Calculated properties

Compound & Symmetry & System & Method & Result & experiment \\
\hline
Sr$_{3}$Ta$_{4}$O$_{12}$ & Im$\bar{3}$m & - & r2SCAN & bulk modulus B 193 GPa & - \\
Bi$_{2}$Se & P$\bar{3}$m1 & - & r²SCAN+D4 & enthalpy of formation -0.2 eV atom⁻¹ & - \\
Ag2CdSiTe4 & I-4 & temperature: 600, bands: hse06, carriers: holes, doping: 19 & AMSET without the carriers' screening of phonons (r²SCAN's bands fitted to HSE06's, with spin-orbit coupling) & μ$_{h}$ (AMSET, 600 K) 35 cm2/V·s; AMSET-calculated p-type mobility at 600 K along the axis with the second-highest mobility 33 cm2/V·s; polar optical phonon (POP) fraction of intrinsic hole scattering at 600 K 89 %; hole POP scattering rate at 600 K (undoped crystal) 73.7 per ps; AMSET carrier mobility at a p-type doping level of 10¹⁹ cm⁻³ and T = 600 K 28 cm2/V·s; AMSET-predicted p-type electrical conductivity at a carrier density of 10¹⁹ cm⁻³ and T = 600 K 45 S/cm & - \\
BaLa$_{2}$O$_{2}$ & I4/mmm & spin-unpolarized & r2SCAN & crystal density 4.26 g/cm3; cohesive energy of the solid 5.53 eV atom⁻¹; N(E$_{F}$) 0.82 per eV per atom & - \\
rock-salt SnTe & - & - & r²SCAN+rVV10, quasi-harmonic to first order & thermal pressure coefficient αK_T at 300 K calculated with r²SCAN 3.38 MPa/K; mode-averaged Gruneisen parameter ⟨γ⟩ at T = 300 K (vdW-corrected r2SCAN) 2.629; r2SCAN-calculated average linear thermal expansivity at T = 300 K 24.6 ppm/°C & linear thermal expansion coefficient = 21.3 10⁻⁶/K (298 K) \\
Ni$_{3}$TeO$_{6}$ & R3 & - & r²SCAN+U & enthalpy of formation -1.3 eV atom⁻¹ & formation enthalpy = -1265 kJ/mol (powder, 298 K, transpiration vapour pressure) \\
TmCoSi2 & Cmcm & (100) surface, no spin & r2SCAN & vacuum work function 4.2 eV & - \\
Na$_{2}$HfWO$_{6}$ & R$\bar{3}$ & - & r2SCAN & crystal density 7.00 g/cm3; E$_{hull}$ (compound itself excluded from the hull) 34 meV atom⁻¹; cohesive energy of the solid 6.10 eV atom⁻¹ & - \\
wolframite-type MnMoO4 & P2/c & - & r²SCAN+U with independent particles and r²SCAN+U's gap, at long wavelengths & Δn(ω→0) in the IPA 0.321; n(0) (IPA) 2.63 & MnMoO4 (C2/m): refractive index = 2.11 (mean index, strongly birefringent) \\
CdInSbTe & R3m & - & AMSET without the carriers' screening of phonons (r²SCAN's bands fitted to HSE06's, with spin-orbit coupling) & S (AMSET, n$_{e}$ = 10¹⁹ cm⁻³, T = 600 K) -82 μV K⁻¹; polar optical phonon scattering rate of electrons in the pure crystal at 600 K 19.0 per ps; fraction of electron scattering due to polar phonons in the pure crystal at 600 K 93 % & - \\
Dy$_{3}$P$_{2}$Se & P$\bar{3}$m1 & - & r²SCAN with the coupling to phonons & electronic specific heat coefficient γ calculated with r2SCAN 3.31 mJ/(mol K²) & - \\
Ho$_{2}$HgPb$_{3}$ (130) surface & Cmmm & - & r2SCAN & γ$_{surf}$ 0.7 J m-2 & - \\
Sc$_{5}$Se$_{6}$ (20$\bar{1}$) surface & C2/m & - & r2SCAN & γ$_{surf}$ 0.5 J m-2 & - \\
NaNb3O8 & P21/c & - & HSE06 & volume per atom 12 Å³/atom & NaNb3O8 (Pmmn): volume = 14.05 Å³/atom (diffraction) \\
Mg$_{5}$Ga$_{2}$ & Ibam & - & r2SCAN & phonon-limited resistivity along the most conductive direction at 300 K 15.59 micro-ohm cm & - \\
Nd$_{2}$RuAl$_{3}$ & P6$_{3}$/mmc & - & r²SCAN+rVV10 & crystal density 6.44 g/cm3; E$_{hull}$ (compound itself excluded from the hull) -26 meV atom⁻¹; N(E$_{F}$) 0.37 per eV per atom & - \\
tapiolite FeTa$_{2}$O$_{6}$ & - & - & HSE06 & phonon mean free path at 50% cumulative lattice thermal conductivity at 300 K (BTE, HSE06) 20.6 nm; four-phonon scattering rate normalized to the total rate for heat-carrying phonons at 300 K (BTE at the HSE06 level) 13.0 % & - \\
Zn$_{3}$BeS$_{4}$ & R3m & - & a calculation of effective masses (r²SCAN on HSE06's structure, without spin-orbit coupling) & energy separation between the CBM and the opposite-spin conduction band edge 0.00 eV; energy separation to the next conduction band at the CBM 1.10 eV; closest approach in energy of the top valence band to the next lower band around the VBM 0.00 eV; lowest hole effective mass in any crystal direction 0.59 m_0; m$_{h}$* along the heaviest direction 2.87 m_0; splitting between the spin-up and spin-down valence band maxima 0.00 eV & - \\
Bi$_{2}$ScSe$_{4}$Cl & C2/m & - & r²SCAN+rVV10 & lattice thermal conductivity along the a axis at 300 K from the Boltzmann transport equation with r2SCAN 0.72 W/m·K; r2SCAN lattice thermal conductivity κ$_{L}$ in the b direction at 300 K from the phonon Boltzmann equation 1.63 W/m·K; κ$_{L}$ along c at 300 K (r2SCAN-BTE) 0.58 W/m·K; MFP below which phonons contribute 50% of κ$_{lat}$ at 300 K (r²SCAN, BTE) 4.5 nm; directionally averaged lattice thermal conductivity κ$_{l}$ at 300 K for a monoisotopic composition (Peierls–Boltzmann equation, r2SCAN) 1.03 W/m·K; relative weight of four-phonon processes in the scattering of heat-conducting phonons at 300 K (r2SCAN Boltzmann transport) 18.0 % & - \\
defect chalcopyrite ZnGa$_{2}$Te$_{4}$ & - & temperature: 300 & Boltzmann equation in r²SCAN & isotropic average of the lattice thermal conductivity at 300 K at the r2SCAN level 5.63 W/m·K; r2SCAN BTE phonon thermal conductivity κ$_{ph}$ in the direction of poorest heat conduction at 300 K 5.34 W/m·K; ratio of maximum to minimum directional lattice thermal conductivity at 300 K from the Boltzmann transport equation with the r2SCAN functional 1.17; average phonon broadening relative to mode frequency at 300 K from the BTE with the r2SCAN functional 0.80 %; Wigner coherence term as a fraction of the total lattice thermal conductivity at 300 K (r2SCAN, Boltzmann transport) 1.00 % & - \\
InAlSb$_{2}$ & P$\bar{4}$m2 & - & r2SCAN & electronic contribution to the dielectric constant from r2SCAN 12.15 & - \\
CsCdI$_{3}$ & P6$_{3}$/mmc & - & r²SCAN+rVV10 & net magnetic moment μ 0.0 μB/atom & - \\
Sc$_{3}$Fe (001) surface & Cmcm & - & r2SCAN & γ$_{surf}$ 1.2 J m-2 & - \\
Ba$_{2}$Ir$_{5}$B$_{4}$ & Fmmm & - & anisotropic Eliashberg theory in PBEsol & superconducting transition temperature from anisotropic Eliashberg theory 3.9 K & - \\
Mg$_{2}$TeS & I$\bar{4}$2d & temperature: 300, mass of: S, mass: 127.6 & Boltzmann equation in r²SCAN+rVV10, with S's mass set to 127.6 & orientation-averaged phonon thermal conductivity at 300 K from the Boltzmann transport equation using r²SCAN and a modified mass for one element 12.62 W/m·K; largest principal value of the r2SCAN BTE lattice thermal conductivity tensor at 300 K with the mass of one element artificially altered 12.95 W/m·K; smallest principal component of the lattice thermal conductivity tensor at 300 K from the Boltzmann transport equation with r²SCAN and a modified mass for one element 11.96 W/m·K; κ$_{L}$,max/κ$_{L}$,min at 300 K (r²SCAN, BTE, mass of one element modified) 1.08; orientationally averaged lattice thermal conductivity κ$_{l}$ at 300 K with monoisotopic elements and mass substitution on one species (Peierls–Boltzmann equation, r2SCAN) 13.16 W/m·K; r²SCAN BTE mode-averaged phonon linewidth normalized by frequency at 300 K with mass substitution on one element 0.80 % & - \\
Sc$_{3}$S$_{4}$ & I4/mmm & - & r2SCAN & computed energy band gap 0.0 eV & - \\
Zr$_{2}$NiAl$_{3}$ & R$\bar{3}$m & - & PBEsol & net magnetic moment μ 0.0 μB/atom & - \\
CuCd$_{2}$(PO$_{4}$)$_{2}$ & P$\bar{1}$ & - & r²SCAN+U & volume per atom 13 Å³/atom & volume = 12.51 Å³/atom (295 K, diffraction) \\
PrZnSbO & P4/nmm & temperature: 300, mass of: Zn, mass: 140.0 & Boltzmann equation in r²SCAN+rVV10, with Zn's mass set to 140 & orientation-averaged phonon thermal conductivity at 300 K from the Boltzmann transport equation using r²SCAN and a modified mass for one element 3.20 W/m·K; largest principal value of the r2SCAN BTE lattice thermal conductivity tensor at 300 K with the mass of one element artificially altered 3.90 W/m·K; smallest principal component of the lattice thermal conductivity tensor at 300 K from the Boltzmann transport equation with r²SCAN and a modified mass for one element 1.81 W/m·K; κ$_{L}$,max/κ$_{L}$,min at 300 K (r²SCAN, BTE, mass of one element modified) 2.16; orientationally averaged lattice thermal conductivity κ$_{l}$ at 300 K with monoisotopic elements and mass substitution on one species (Peierls–Boltzmann equation, r2SCAN) 3.23 W/m·K; r²SCAN BTE mode-averaged phonon linewidth normalized by frequency at 300 K with mass substitution on one element 4.20 % & - \\
pyrite-type CdSe2 & Pa-3 & - & derived from AMSET without the carriers' screening of phonons (r²SCAN's bands fitted to HSE06's, with spin-orbit coupling), and from the phonons' Boltzmann equation (r²SCAN) & peak dimensionless figure of merit for electron carriers at 300 K with the calculated phonon thermal conductivity κ$_{ph}$ 0.2009 & - \\
Si2(CN2)N2 & Aea2 & - & r²SCAN+rVV10 & volume per atom 13 Å³/atom & - \\
Zr4ZnGa3 & Pmm2 & - & linear response in r²SCAN & electron-phonon coupling constant λ 0.41 & - \\